Q: What does r2SCAN meta-GGA give for As5Cd6Cs2 (R3m)?
A: The atomic volume is 29.9 Å³ per atom.

Task: estimate the r²SCAN+rVV10 result for Ho2CuSb4 (Amm2).
Answer: maximum directional plasma frequency ωp,max 4.87 eV and range of the plasma energy ħω_p over all directions (highest minus lowest) 1.83 eV

Q: What does r2SCAN meta-GGA give for I4NaY (P2/m) (remark: or more)?
A: The heaviest principal electron mass is 50 m₀.

Task: estimate the r2SCAN meta-GGA result for AgAlGe (Ima2).
Answer: magnetization M 0.00 Bohr magnetons per atom

Task: estimate the GW (G₀W₀@r²SCAN) result for CoSc(BO3)2 (R-3) (start: r²SCAN).
Answer: calculated band gap Eg 3.44 eV

Task: estimate the r2SCAN meta-GGA result for AgLiTe (Pnma).
Answer: calculated density 5.51 g cm⁻³, energy above the lowest-energy combination of other phases 72 meV/atom and cohesive energy 2.82 eV atom⁻¹

Q: What does r²SCAN+rVV10 give for potassium lead chloride (P21/c)?
A: The magnetization M is 0.00 Bohr magnetons per atom.

Task: estimate the r2SCAN meta-GGA result for BiSbTh (I4/mmm).
Answer: atomic volume 31.2 Å³ per atom

Q: What does r²SCAN, from the Fermi surface give for AgLaSn2 (P4/mmm)?
A: The mean plasma energy ħω_p is 5.03 eV.

Task: estimate the GW (G₀W₀@r²SCAN) result for tetragonal SiS2 (I-42d) (start: r²SCAN).
Answer: calculated band gap Eg 4.49 eV

Task: estimate the r²SCAN+rVV10 result for CdZnSi2Sb4 (I-4).
Answer: magnetization M 0.00 Bohr magnetons per atom

Q: What does r²SCAN+rVV10 give for AgS2Sc (P-3m1)?
A: The lowest Γ-point optical vibrational wavenumber is 48 cm-1 and the ω_max(Γ) with LO–TO splitting is 381 cm-1.

Q: What does r2SCAN meta-GGA give for KIrO3 (Cmcm) (wavelength: 633, thickness: 10)?
A: The planar-surface αs is 68 % and the light transmittance τv for a 10-nm-thick layer is 69 %.

Q: What does r²SCAN+U give for CrF6Ni (R-3)?
A: The calculated density is 4.00 g cm⁻³ and the energy above the lowest-energy combination of other phases is -33 meV/atom.

Q: What does r2SCAN meta-GGA give for Be4MgS5 (I-4) (remark: without LO-TO splitting)?
A: The maximum zone-center phonon frequency (no LO-TO splitting) is 585 cm-1.

Task: estimate the r²SCAN+rVV10 with independent particles and HSE06's gap result for F4NaO2Re (P-421m).
Answer: high-frequency dielectric constant ε∞ in the independent-particle approximation 2.94, Abbe number Vd 30.9, polarization anisotropy of the absorption onset 0.00 eV and linear absorption coefficient at a wavelength of 589 nm 0.00 per μm

Measurements on SrCd2Sb2 (P-3m1) find a volume of 30.04 Å³/atom (diffraction).
Task: estimate the r2SCAN meta-GGA result for SrCd2Sb2 (P-3m1).
Answer: atomic volume 30.8 Å³ per atom

Q: What does r2SCAN meta-GGA give for Pb3Sb (Cmcm)?
A: The atomic volume is 31.1 Å³ per atom.

Q: What does HSE06 hybrid DFT give for α-strontium uranate?
A: The calculated lowest direct bandgap is 3.93 eV.

Q: What does r2SCAN meta-GGA give for CuH3Pd2 (Imm2)?
A: The E_form is -0.03 eV atom⁻¹.

Q: What does r²SCAN with spin-orbit coupling give for CsAuTe (Pmma)?
A: The valence-band-edge spin splitting calculated with r²SCAN is 0.000 meV, the valence-band-edge Rashba constant calculated with r²SCAN is 0.00 eV Å, the CBM spin splitting (r2SCAN) is 0.000 meV, the Rashba parameter at the conduction band minimum (r2SCAN) is 0.00 eV Å and the valley splitting at the valence band maximum (r2SCAN) is 0.000 meV.

Task: estimate the rev-vdW-DF2 result for LaInOI2 (P4/nmm).
Answer: E_form -1.90 eV atom⁻¹

Task: estimate the r²SCAN+rVV10 result for Be2F6KLi (I4).
Answer: lowest Γ-point optical vibrational wavenumber 39 cm-1 and ω_max(Γ) with LO–TO splitting 990 cm-1

Q: What does r²SCAN+rVV10 give for NaLaSe2 (R-3m)?
A: The frequency of the lowest-lying optical mode is 111 cm-1, the ω_max(Γ) with LO–TO splitting is 218 cm-1 and the frequency of Na vibrating in phase with its periodic images is 141 cm-1.

Task: estimate the r²SCAN+rVV10 result for BiLaO2Se (I4mm).
Answer: E_form -2.28 eV atom⁻¹

Q: What does GGA-PBEsol give for Ni2SbTe2 (R3m)?
A: The electrical resistivity of a square nanowire 8 nm wide at 300 K is 34.9 μΩ·cm.

Task: estimate the r²SCAN+rVV10 result for BBeKO3 (Cc).
Answer: static k value 6.3

Task: estimate the r²SCAN's bands with HSE06's correction to the gap (with spin-orbit coupling) result for gold(I) sulfide (Pn-3m) (temperature: 300, carriers: holes, doping: 19).
Answer: calculated fundamental gap including spin–orbit effects 2.37 eV

Experiment gives HgCd(SCN)4 (I-4) a refractive index of 2.003 (at 530 nm, in the basal plane, 300 K).
Q: What does HSE06, on the structure from r²SCAN, of the electrons alone, at long wavelengths give for cadmium mercury thiocyanate (I-4)?
A: The HSE06 birefringence is 0.195 and the refractive index from the HSE06 hybrid functional is 1.818.

Q: What does r2SCAN meta-GGA give for HfMoSi (P-62m)?
A: The magnetization M is 0.19 Bohr magnetons per atom.

Task: estimate the r2SCAN meta-GGA result for Ga3InSe6 (P1).
Answer: E_form -0.70 eV atom⁻¹

Task: estimate the r²SCAN+rVV10 result for PdSi5P4 (I-4).
Answer: calculated density 3.33 g cm⁻³, energy above the lowest-energy combination of other phases 26 meV/atom and cohesive energy 4.49 eV atom⁻¹